Formula; Space group; System; Functional; Calculated energy gap [eV]; lab value
SrTiV2O8; #164; on the lattice of SrHfV2O8; HSE06; 3.76; -
CaSb2S3O; Cm; -; HSE06; 2.20; -
GeBiTe3; #148; on the lattice of GeSbTe3; r2SCAN+D3(BJ); 0.62; -
PdAu5; Cmmm; -; r2SCAN; 0.00; -
Mo2STe3; #164; -; LDA; 0.00; -
BeCdHgSe3; #156; -; HSE03; 1.07; -
Ga2SiO5; #58; -; r2SCAN; 4.20; -
TaRuPtNi; #47; -; BEEF-vdW; 0.00; -
Ti7GaN2; #225; -; HSE06; 0.00; -
lanthanum diselenide; #71; -; LDA; 0.93; LaSe2 (P21/c): band gap = 1.06 eV (film, optical transmission)
CsLiZnO2; P3m1; -; B1WC; 3.21; -
barium monosulfide; #194; -; DD-RSH-CAM; 3.47; BaS (rock salt, Fm-3m): band gap = 3.8 eV (indirect)
Rb2CdI3Cl; #71; on the lattice of Rb2MgI3Cl; DD-r2SCANH; 4.09; -
Hf2PtSe6; #148; -; DD-r2SCANH; 1.38; -
Nb4C3N; #123; on the lattice of Hf4C3N; HSE06; 0.00; -
MgZn4Se2Te3; #160; +1% uniaxial strain along [1-100]; HSE06; 1.53; -
zincblende beryllium selenide; -; -; CAM-B3LYP; 6.46; band gap = 4.2 eV
zirconium disulphide; #166; -; vdW-DF-cx; 0.66; ZrS2 (1T octahedral layered, P-3m1): band gap = 1.68 eV
Ta2MoSe4Te2; #156; -; HSE06; 0.00; -
Sc6SiGeC2; Fm-3m; -1.6% biaxial strain in the (001) plane; WC; 0.00; -
Mg2AuAlTe4; #121; -; PBEsol; 1.15; -
Na3GaP2O8; #12; -; HSE06; 6.06; -
HfTiInAl; #99; -; HSEsol; 0.00; -
Cd5ZnS3Se3; R3; -; r2SCAN; 1.21; -